Simulation summary

pyrite-type magnesium dioxide, Be incorporated on the O sublattice, 6.25% Be by HSE06 => calculated maximum gap around the Fermi energy 3.682 eV, calculated HOMO-LUMO gap 3.682 eV; vs measured: MgO2 (Pa-3): optical gap 4.41 eV (nanostructure, UV-Vis absorption)
InGaNAs [Pmc21, No. 26], (110) facet, 6.6 Å film by r²SCAN+D4 => specific surface energy 0.81 J/m2
Ta3NbV6Si6 [Amm2], Pb substituting for V (14-fold site), 16.7% Pb by vdW-DF2 => electronic DOS in a window of about ±0.4 eV centered on the Fermi energy 0.806 states/eV per atom
Zr2PdSb3 [P-4m2, No. 115] by r²SCAN+SOC => electronic DOS in a window of about ±0.4 eV centered on the Fermi energy 0.483 states/eV per atom
In6AsSb5 [Amm2, No. 38], neutral Sb vacancy (next to 6 In and 2 Sb), 24-atom cell, from the pure elements by r2SCAN (remark: doubtful: it relaxed to a cell whose proportions differ from the given one's by over 8%) => ΔEf 0.62 eV
RbKZnGe [Amm2, No. 38], neutral K self-interstitial, 32-atom cell by vdW-DF-cx (remark: doubtful) => net magnetic moment of the simulation cell (spin only) 0.224 μ_B, highest spin magnetic moment among all atomic sites 0.012 μ_B
Tl2SnF2Br4 [C2/m, No. 12] by r²SCAN+rVV10 => volume 27.1 Å3/atom
PdSe2, (11-20) film, about 8 Å thick, with Mo for the outermost Pd by HSE06 => electronic DOS in a window of about ±0.2 eV centered on the Fermi energy 0.440 states/eV per atom
LiAuS2 [C2/m, No. 12], (100) facet, 13.4 Å film by BEEF-vdW => valence band maximum below the vacuum level 6.37 eV
MgCd3Zn2O6 [R3, No. 146], neutral O vacancy (site 1 of 4), 24-atom cell, from the pure elements by HSE06 (remark: doubtful: it includes the strain energy of another functional's geometry) => ΔEf 2.25 eV
VPd12 [Im-3, No. 204], Au incorporated on the Pd sublattice, 1 in 24 by HSE06 => substitution energy -0.14 eV
NbW6Mo [P4/mmm, No. 123], neutral W vacancy (site 2 of 3), 32-atom cell by PBEsol => electronic DOS in a window of about ±0.4 eV centered on the Fermi energy 0.520 states/eV per atom